Crystal	Space group	Case	Functional	Remark	Atomic volume [Å³ per atom]	experiment
WS3	P-421m	-	optB88-vdW	-	31.2	-
ordered AlAs0.5P0.5	R3m	-	PBEsol	-	21.7	-
ordered ZnSe0.5Te0.5	Pmc2_1	ordering with Pm symmetry, 67% of pairs unlike	PBEsol	-	25.1	-
Al2AsN	Cm	+0.5% isotropic strain within the (010) plane	PBEsol	-	15.7	-
ordered SrHf0.5Zr0.5O3	Fm-3m	-	WC	-	14.0	-
Cd3Zn3STe5	Cm	-1% biaxial strain in the (001) plane	PET-OMAD-S (machine-learned potential)	-	28.9	-
BaSrTi2O6	Pmm2	-	PBE	-	12.9	-
Ti4C2Ge	R3m	-	LDA	-	14.1	-
Fe2RhCo	Cmcm	-	PET-OMat-S (machine-learned potential)	-	12.6	-
AgSbS2	Pmmm	+1.6% biaxial strain in the (001) plane	PBEsol	-	24.2	unstrained AgSbS2 (C2/c): volume 23.17 Å³/atom (diffraction)
Cu3AsSe4	I-42m	-	PET-OMAD-S (machine-learned potential)	-	20.9	-
TiS2	P-3m1	-	GFN1-xTB (tight binding)	doubtful: it relaxed to a cell whose proportions differ from the given one's by over 8%	17.3	volume 18.96 Å³/atom (diffraction)
Cd5HgS3Te3	P3m1	+2% isotropic strain within the (11-20) plane	MACE-MPA-0 (machine-learned potential)	-	32.3	-
Mo2SSe2Te	P3m1	at 4 GPa	PET-OMAD-S+D3(BJ) (machine-learned potential)	-	18.1	-
Li2GeWO6	P4/m	-	r²SCAN+rVV10	-	10.0	-
HfSiC2	P6_3mc	ordering with P3m1 symmetry, 50% of pairs unlike	optB88-vdW	-	13.1	-
SrLaCoO4	Cmcm	-	PW91	doubtful	13.2	-
GaTaO4	Cmc2_1	+1% isotropic strain within the (010) plane	PET-OMat-S (machine-learned potential)	-	13.1	-
Ba2ZrPbO6	Fm-3m	-2% isotropic strain within the (001) plane	PBEsol	-	14.8	-
AlNbO4	Cmmm	+2.4% isotropic strain within the (010) plane	PBE	-	10.9	-
SnS2	Fd-3m	+1.5% isotropic strain within the (001) plane	PBE	-	24.8	-
Ta2Nb2V3N7	C2/m	+1.2% isotropic strain within the (001) plane	r2SCAN	-	10.1	-
dolomite-type BaB2TiO6	R-3	uniaxial [0001] strain of +3%	PBEsol	-	12.1	unstrained BaB2TiO6 (R-3): volume 11.92 Å³/atom (diffraction)
La3AgGeS7	P63	+1% biaxial strain in the (0001) plane	PBE	-	23.7	-
ordered Cd0.5Zn0.5S0.5Se0.5	Pmm2	-1% isotropic strain within the (010) plane	PBEsol	-	23.1	-
ordered MnSe0.5Te0.5	R3m	-	MACE-MPA-0 (machine-learned potential)	not the ground state	29.5	-
TiAl	P4/nmm	uniaxial [110] strain of +2%	r2SCAN	-	16.4	-
WS2	P4_2/mnm	-	PET-OMAD-S (machine-learned potential)	-	18.0	WS2 (R3m): volume 17.74 Å³/atom (diffraction)
Ca6MgTl	R-3m	-3% isotropic strain within the (0001) plane	SevenNet-l3i5 (machine-learned potential)	-	33.5	-
MgInGaO4	Imma	-	PBEsol	-	11.6	-
α-Si3N4	-	uniaxial [11-20] strain of -1.5%	PBEsol	-	10.5	unstrained Si3N4 (P31c): volume 10.49 Å³/atom (diffraction)
ZrBr4	P2/c	+1.5% biaxial strain in the (001) plane	LDA	-	29.7	-